When a (100) thin film of PtB (~8 Å thick, outermost Pt replaced by Ni) is calculated with DFT-HSE06, the calculated band gap is 0.00 eV.
We ran DFT-r2SCAN on the (010) face of CoCrAs₂ (space group Pmn2₁, orthorhombic) (film 10.7 angstroms in thickness) and found that its calculated band gap is 0.00 eV.
When Nb4VW3 (space group Cmmm) is calculated with HISS, the calculated band gap is 0.00 eV.
When the (101̄1) face of Cs₃Bi₂Cl₉ (space group P321, trigonal) (film 10.8 angstroms in thickness) is calculated with N12-SX, the calculated band gap is 4.04 eV. As measured, Cs3Bi2Cl9 (Pnma) has an optical gap of 3.28 eV (the energy of the exciton peak, at room temperature, by spectroscopic ellipsometry, on a single crystal).
When beta-Sr2SiO4 (space group P21/c) is calculated with DFT-HSE06, the calculated band gap is 6.31 eV.
We ran DFT-HSE06 on the (112̄0) face of ordered MgS₀.₅Te₀.₅ (space group R3m, rhombohedral) (film 8.5 angstroms in thickness) and found that its calculated band gap is 3.25 eV.
When the (001) face of MgAu₈Ga₂ (space group C2/m, monoclinic) (film 12.4 angstroms in thickness) is calculated with DFT-HSE06, the calculated band gap is 0.00 eV.
When NbV₂Ga₃F₁₈ (space group P1̄, triclinic) is calculated with DFT-PBEsol (remark: doubtful), the calculated band gap is 0.69 eV.
We ran DFT-HSE06 on the (11-20) surface of MgCd3SeTe3 (space group P3m1) (9.0 Å film) and found that its calculated band gap is 2.50 eV.
We ran DFT-HSE06 on the (010) surface of In2AlF6 (space group C2/m) (7.2 Å film) and found that its calculated band gap is 0.00 eV.
When Pb₂FeNbO₆ (space group Fm3̄m, cubic) is calculated with DFT-HSE06, the calculated band gap is 2.49 eV. Measurements on PbFe0.5Nb0.5O3 (perovskite, Cm) find a band gap of 2.67 eV (ceramic).
We ran DFT-HSE06 on a (110) film of EuIn4 (about 9 Å thick, with Mg for the outermost In) and found that its calculated band gap is 0.00 eV.
When TiNi2Al5 (space group I4/mmm) is calculated with DFT-r2SCAN, the calculated band gap is 0.00 eV.
We ran DFT-HSE06 on MgCdZn₂TeSe₃ (space group Pm, monoclinic) and found that its calculated band gap is 1.30 eV.
When Y₃UBi₄ (space group Pm3̄m, cubic) is calculated with DFT-PBEsol, the calculated band gap is 0.00 eV.
We ran HISS on the (010) face of Al₅NAs₄ (space group Cm, monoclinic) (film 3.8 angstroms in thickness) and found that its calculated band gap is 3.05 eV.
When a (100) thin film of Ru₄Ni₃ (~8 Å slab cut parallel to {221} of the cubic parent structure, with Ir occupying the outermost Ru sites) is calculated with TM, the calculated band gap is 0.00 eV.
We ran DFT-PBEsol on the (100) face of InAlPAs (space group Pmn2₁, orthorhombic) (film 10.2 angstroms in thickness) and found that its calculated band gap is 0.99 eV.
When a (001) thin film of MgZrSb (roughly 7 angstroms thick, using the ordered phase's crystallographic axes) is calculated with DFT-HSE06, the calculated band gap is 0.00 eV.
When LiMnF4 (space group P21/c) is calculated with r2SCAN+rVV10, the calculated band gap is 1.63 eV.
When a nanosheet of InS (space group R3̄m, rhombohedral) (4-layer) is calculated with HSE06+D3, the calculated band gap is 1.95 eV. Measurements on bulk InS (orthorhombic, Pnnm) find a band gap of 1.9 eV.
When the (001) face of Pb₂HgF₆ (space group Immm, orthorhombic) (film 12.2 angstroms in thickness) is calculated with HISS+SOC, the calculated band gap is 4.95 eV.
When Nb2Co2GaSb (space group I-42d) is calculated with DFT-r2SCAN, the calculated band gap is 0.98 eV.
We ran HISS on V₃Mo₂ (space group R3̄m, rhombohedral) and found that its calculated band gap is 0.00 eV.
When the (001) face of BaPdGe (space group P2₁3, cubic) (film 13.5 angstroms in thickness) is calculated with rev-vdW-DF2, the calculated band gap is 0.00 eV.
When the (110) face of Nb₂CN (space group Cmc2₁, orthorhombic) (film 4.1 angstroms in thickness) is calculated with HSE12s, the calculated band gap is 0.00 eV.
When the (001) surface of MgZrRh (space group Pnma) (16.3 Å film) is calculated with r2SCAN-L, the calculated band gap is 0.00 eV.
When the (100) surface of ZrNiSi (space group Imm2) (7.8 Å film) is calculated with DFT (LDA), the calculated band gap is 0.00 eV.
We ran DFT-HSE06 on the (010) face of Ti₃Ir₂NiIn₂Al (space group Amm2, orthorhombic) (film 12.6 angstroms in thickness) and found that its calculated band gap is 0.00 eV.
When the (100) face of BaMgBiF (space group P4/nmm, tetragonal) (film 13.9 angstroms in thickness) is calculated with DFT-HSE06, the calculated band gap is 1.33 eV. When bulk BaMgBiF (LaOAgS-type (1111) tetragonal, P4/nmm) is measured, the band gap is 0.9 eV (powder, diffuse reflectance).
When the (110) face of Ba₂SrMg (space group P4mm, tetragonal) (film 12.0 angstroms in thickness) is calculated with r2SCAN+SOC, the calculated band gap is 0.00 eV.
We ran HISS on the (100) face of BaRhPdSb₂ (space group P4/nmm, tetragonal) (film 4.7 angstroms in thickness) and found that its calculated band gap is 0.00 eV.